First-principles data

Crystal & Symmetry & System & Functional & Remark & Result & experimental value \\
\hline
Hf4WC5 & R-3m & +0.8% uniaxial strain along [0001] & GGA-PBE & - & calculated band gap 0.00 eV & - \\
ordered WSe$_{1.5}$S$_{0.5}$ & - & freestanding sheet & Stillinger-Weber (force field) & - & lowest optical phonon at the zone centre (negative if imaginary) 122.0 cm⁻¹ & - \\
VCoSi & F$\bar{4}$3m & - & rSCAN & - & mean electron effective mass 0.38 m_e & - \\
K$_2$AgBiI$_6$ & Fm$\bar{3}$m & - & HSE06@PBE & - & calculated band gap 1.28 eV & - \\
KBiO$_2$ & R$\bar{3}$m & at p = 10 GPa & PET-MAD-S 1.6 (machine-learned potential) & - & lowest optical phonon at the zone centre (negative if imaginary) 62.80 cm⁻¹ & - \\
Fe$_3$Rh & Fm$\bar{3}$m & - & WC & - & calculated band gap 0.00 eV & - \\
zinc blende InSb & - & +1% [111] uniaxial strain & r²SCAN & without LO-TO splitting & highest zone-center phonon frequency 172 cm-1 & unstrained InSb (zincblende, F-43m): highest zone-centre phonon = 179.6 cm⁻¹ (300 K, polarized micro-Raman) \\
YPtMg & P$\bar{6}$2m & - & PET-OMat-S (machine-learned potential) & - & shear modulus (Hill average) 28.58 GPa; Young's modulus (Hill average) 76.88 GPa; elastic constant C11 114.4 GPa; elastic constant C12 62.99 GPa; elastic constant C13 69.20 GPa; elastic constant C33 111.7 GPa & - \\